DFT results

[DFT (PBE)] orthorhombic ordered Ge0.5Si2.5C in Pmm2: lattice constant a = 3.490 Å, lattice constant b = 3.490 Å, lattice constant c = 9.979 Å, density = 3.239 g/cm³, mean distance to the nearest neighbour = 2.111 Å, shortest distance from Si to its first shell of neighbours = 1.994 Å
[SCAN] tetragonal lead zinc sulfide Pb2ZnS3 in I4/mmm: theoretical band gap = 0.57 eV
[PET-OMat-S (machine-learned potential)] cubic Li-Rh-Al compound LiRhAl2 in Fm-3m: formation energy = -0.70 eV/atom
[DFT (r2SCAN)] CdSnO3 in C2/m, -2.4% uniaxial strain along [010]: longest distance from Sn to its first shell of neighbours = 2.214 Å, mean transverse strain = 0.758 %
[AM05] Ga2AlSb3 in Cc: theoretical band gap = 0.53 eV
[DFT (r2SCAN)] TiZr3O8 in I4/mmm (remark: doubtful: it includes the strain energy of another functional's geometry): formation energy = -3.50 eV/atom
[DFT (PBE)] orthorhombic erbium cobalt silicide ErCoSi3 in Cmmm: formation energy = -0.65 eV/atom
[DFT (PBEsol)] NbN in Fm-3m: density of states within about 0.2 eV of the Fermi level = 0.477 states/eV per atom, mean Fermi velocity = 8.462 10⁵ m/s
[DFT (PBEsol)] cubic indium osmium oxide In2Os2O7 in Fd-3m: density of states within about 0.4 eV of the Fermi level = 0.704 states/eV per atom, spin polarisation near the Fermi level = -11.32 %, largest spin moment on one atom = 0.625 μB
[PBE+U] monoclinic Mn2GeMoO7 in Cm: largest spin moment on one atom = 4.534 μB
[vdW-DF-C09] InNbC2 in P63mc, +1.2% biaxial strain in the (11-20) plane: theoretical band gap = 0.41 eV
[DFT (PBEsol)] trigonal PbTa4C4Sn in P3m1, fixed GeTa4C4Sn cell: density of states within about 0.2 eV of the Fermi level = 0.218 states/eV per atom
[DFT (PBEsol)] TiSiO4 in P2/c: theoretical band gap = 2.56 eV
[SevenNet-l3i5 (machine-learned potential)] rhombohedral potassium zinc phosphide K4ZnP2 in R-3m, biaxially strained by +1% in the (0001) plane: volume = 35.5 Å³/atom [measured: unstrained K4ZnP2 (R-3m): volume = 34.53 Å³/atom (diffraction)]
[DFT (r2SCAN)] vanadium nickel telluride VNi3Te8, sheet (remark: not the ground state): density of states within about 0.2 eV of the Fermi level = 0.510 states/eV per atom, spin polarisation near the Fermi level = 34.32 %, largest spin moment on one atom = 1.622 μB
[DFT (PBE)] orthorhombic Sr2OsO2S2 in Imm2: volume = 18.7 Å³/atom
[DFT (PBEsol)] In5Sb4Bi in R3m, +1.5% uniaxial strain along [0001]: energy relative to the unstrained cell = 1.536 meV/atom, uniaxial stress, positive in tension = 0.912 GPa
[PET-MAD-S 1.6 (machine-learned potential)] monoclinic indium silver oxide InAg7O4 in C2/m, at p = 20 GPa: volume = 14.3 Å³/atom
[DFT (PBE)] monoclinic ordered Ga0.5Al0.5P in Cm, biaxially strained by +2% in the (010) plane: lattice constant a = 20.57 Å, lattice constant b = 3.847 Å, lattice constant c = 6.517 Å, density = 3.066 g/cm³, mean distance to the nearest neighbour = 2.395 Å, shortest distance from Ga to its first shell of neighbours = 2.397 Å
[PET-OMAD-S (machine-learned potential)] rhombohedral aluminum tantalum nitride Al3Ta3N8 in R-3m: formation energy = -1.17 eV/atom
[SevenNet-0 (machine-learned potential)] orthorhombic titanium tungsten nitride Ti4WN5 in Immm (remark: without LO-TO splitting): highest zone-center phonon = 541 cm-1
[DFT (PBEsol)] trigonal cesium barium hafnium sulfide Cs2BaHfS4 in P-3m1 (remark: doubtful: it includes the strain energy of another functional's geometry): formation energy = -1.33 eV/atom
[DFT (PBE)] rhombohedral BaTiO3, biaxially strained by -1% in the (0001) plane: lattice constant a = 5.691 Å, lattice constant c = 7.116 Å, density = 5.820 g/cm³, mean distance to the nearest neighbour = 2.059 Å, shortest distance from Ti to its first shell of neighbours = 1.874 Å, longest distance from Ti to its first shell of neighbours = 1.874 Å [measured: unstrained BaTiO3 (HT phase): density = 6.1 g/cm³; unstrained BaTiO3 (R3m): a = 5.654, c = 6.954 Å (diffraction)]
[DFT (PBE)] tetragonal LiMnAsO4 in I-4, under uniaxial strain of -0.8% in the [001] direction: mean transverse strain = 0.345 %
[GFN1-xTB (tight binding)] tantalum molybdenum selenide TaMo3Se8, sheet: density of states within about 0.2 eV of the Fermi level = 0.606 states/eV per atom
[DFT (PBEsol)] tetragonal Zn3S2Se in I-4m2, ε_biax = -1.5% in the (001) plane, all other strains zero: hole mass (harmonic mean over directions) = 0.318 m_e, energy relative to the unstrained cell = 5.713 meV/atom, mean in-plane stress, positive in tension = -2.602 GPa
[DFT (PBE)] trigonal scandium indium gallium oxide ScInGa2O6 in P-3m1: hole mass (harmonic mean over directions) = 2.148 m_e, shear modulus (Hill average) = 76.56 GPa, Young's modulus (Hill average) = 200.1 GPa, elastic constant C11 = 268.8 GPa, elastic constant C12 = 136.1 GPa
[DFT (PBEsol)] rhombohedral ordered Sc0.5In0.5N in R-3m: lattice constant a = 3.248 Å, lattice constant c = 15.55 Å, density = 6.582 g/cm³, mean distance to the nearest neighbour = 2.261 Å, shortest distance from In to its first shell of neighbours = 2.319 Å, longest distance from In to its first shell of neighbours = 2.319 Å
[DFT (PBEsol)] rhombohedral bismuth scandium oxide BiScO3 in R3c: formation energy = -2.43 eV/atom
[DFT (LDA)] tetragonal ordered AlSb0.5As0.5 in P-4m2: theoretical band gap = 0.66 eV
[DFT (r2SCAN)] L12 Fe3Ni in Pm-3m: magnetic moment = 2.28 μB/atom
[DFT (PBEsol)] monoclinic titanium molybdenum nitride TiMoN in C2/c: lattice constant a = 5.941 Å, lattice constant b = 8.013 Å, lattice constant c = 4.144 Å, density = 7.415 g/cm³, mean distance to the nearest neighbour = 2.025 Å